crystal	symmetry	system	experimental value	theory	result
CoFe2	No. 164	-2.4% isotropic strain within the (0001) plane	-	r2SCAN	mean in-plane stress, positive in tension -10.76 GPa
La2Sb2Te3	No. 166	-	-	LDA	formation energy -0.27 eV/atom
SnY3Mg2	No. 164	-	-	r2SCAN	lattice constant a 5.320 Å; lattice constant c 6.540 Å; density 4.496 g/cm³; mean distance to the nearest neighbour 3.186 Å; shortest distance from Y to its first shell of neighbours 3.165 Å; longest distance from Y to its first shell of neighbours 3.796 Å
Ru5Mo2Nb3	No. 123	-	-	optB86b-vdW	density of states within about 0.2 eV of the Fermi level 1.130 states/eV per atom
anti-NiAs-type niobium nitride	-	-	-	PBEsol+DMFT	largest lasting moment of a d shell in the paramagnet 0.000 μB; largest instantaneous moment of a d shell 1.566 μB; mass enhancement of the quasiparticles 1.072
Mn2Mg5Ga	Pbam	-	-	PBEsol+DMFT	largest lasting moment of a d shell in the paramagnet 3.339 μB; largest instantaneous moment of a d shell 3.474 μB
SrHOBr	No. 186	cell parameters taken from SrHOCl	-	HSE06	mean distance to the nearest neighbour 1.809 Å; mean distance from the Br site to its 13 nearest neighbours 3.205 Å
NbSnSrNaO6	No. 216	-	-	RPA@r²SCAN	formation energy -2.59 eV/atom
CdRuBa2N	No. 123	cell parameters taken from Ba2RuZnN	-	SevenNet-0 (machine-learned potential)	bulk modulus 52 GPa
Ti3V2Cr3	Immm	-	-	PBEsol	volume 13.4 Å³/atom
Al2NiIr2CoHf2	No. 115	-	-	PBEsol	lowest optical phonon at the zone centre (negative if imaginary) 88.22 cm⁻¹
copper thiophosphate (Cu3PS4)	No. 121	-	-	PET-OMat-S (machine-learned potential)	bulk modulus 82 GPa
C4H9N7	No. 11	-	volume 9.42 Å³/atom (273 K, diffraction)	HSE06+D3(BJ)	volume 9.2 Å³/atom
In4GeO4	No. 36	-	-	SevenNet-l3i5 (machine-learned potential)	formation energy -1.04 eV/atom
Ba3HfMn2O9	P3m1	-	-	rSCAN	hole mass (harmonic mean over directions) 1.468 m_e; largest spin moment on one atom 2.744 μB
Fe6BSi2	No. 189	-	-	r2SCAN	lattice constant a 6.154 Å; lattice constant c 2.937 Å; density 6.930 g/cm³; mean distance to the nearest neighbour 2.248 Å; shortest distance from Fe to its first shell of neighbours 2.092 Å; longest distance from Fe to its first shell of neighbours 2.937 Å
FePt5	C2/m	-	-	PET-OMat-S (machine-learned potential)	shear modulus (Hill average) 69.53 GPa; Young's modulus (Hill average) 183.1 GPa; Poisson's ratio (Hill average) 0.316; longitudinal speed of sound in a polycrystal 3.707 km/s; transverse speed of sound in a polycrystal 1.921 km/s; elastic Debye temperature 258.7 K
zirconium silicate (ZrSiO4)	No. 65	-	-	GW (G0W0@HSE06)	computed smallest direct gap 3.816 eV
KGeBiI6	No. 149	-	-	r2SCAN	electron effective mass 0.56 m_e
Al2GaP3	No. 156	uniaxial [0001] strain of +1.6%	-	PBEsol	energy relative to the unstrained cell 2.362 meV/atom; uniaxial stress, positive in tension 2.384 GPa
Hf4C3O	R-3m	-	-	HSE06	volume 12.4 Å³/atom
Ir4FeBa2Ge3	No. 115	-	-	PET-OMat-S (machine-learned potential)	formation energy -0.36 eV/atom
In3BP4	Imm2	-	-	PET-MAD-S 1.6 (machine-learned potential)	lowest optical phonon at the zone centre (negative if imaginary) -91.46 cm⁻¹
Zr3S3Se2Te	No. 156	-	-	TM	density of states within about 0.2 eV of the Fermi level 0.195 states/eV per atom